Measurements on unstrained MnGa4 (cubic PtHg4 type, Im-3m) find an ordered moment of 0.8 μB (for Mn, 1.5 K, neutron powder diffraction). GGA-PBEsol predicts that cubic MnGa4 [Im-3m, cubic] (+1% biaxial strain in the (110) plane) (remark: not the ground state) has an electronic DOS in a window of about ±0.2 eV centered on the Fermi energy of 0.444 states/eV per atom, a spin polarisation near the Fermi level of 45.71 %, a maximum site-projected spin moment of 0.605 Bohr magnetons, a magneto-crystalline anisotropy energy per atom (positive values indicate an easy axis) of 0.001 meV/atom, a volumetric magnetocrystalline anisotropy K_mc (positive for easy axis, negative for easy plane) of 0.007 MJ/m³ and an orbital magnetic moment μ_L of the most magnetic species of -0.006 Bohr magnetons. PBEsol+SOC predicts that Heusler PrAg2In (remark: not the ground state) has an electronic DOS in a window of about ±0.2 eV centered on the Fermi energy of 2.205 states/eV per atom, a maximum site-projected spin moment of 1.926 Bohr magnetons and a maximum magnitude of the site-projected orbital moment of 1.870 Bohr magnetons. MGGAC gives trigonal V2CoNi2Si4 [P3m1, trigonal] an electronic DOS in a window of about ±0.2 eV centered on the Fermi energy of 0.422 states/eV per atom, a spin polarisation near the Fermi level of 39.78 % and a maximum site-projected spin moment of 0.863 Bohr magnetons. GGA-PBEsol predicts that orthorhombic AgSn2Se3 [Immm, orthorhombic] (+2% biaxial strain in the (001) plane) has an electronic DOS in a window of about ±0.2 eV centered on the Fermi energy of 0.360 states/eV per atom, an E_strained − E_unstrained of 5.498 meV/atom and an average in-plane normal stress (+ tensile, − compressive) of 1.907 GPa. BLYP predicts that tetragonal Ti5Cu4Al [P4/mmm, tetragonal] has an electronic DOS in a window of about ±0.2 eV centered on the Fermi energy of 1.245 states/eV per atom. AM05 predicts that tetragonal Hg4AgAl3 [P4/mmm, tetragonal] has an electronic DOS in a window of about ±0.2 eV centered on the Fermi energy of 0.339 states/eV per atom. MS0 predicts that Mo2IrGe2 [P4/mbm] has an electronic DOS in a window of about ±0.2 eV centered on the Fermi energy of 0.877 states/eV per atom. vdW-DF3-opt2 predicts that tetragonal YSi2 (-0.5% biaxial strain in the (110) plane) has an electronic DOS in a window of about ±0.2 eV centered on the Fermi energy of 0.382 states/eV per atom, an E_strained − E_unstrained of 0.665 meV/atom and an average in-plane normal stress (+ tensile, − compressive) of -0.983 GPa.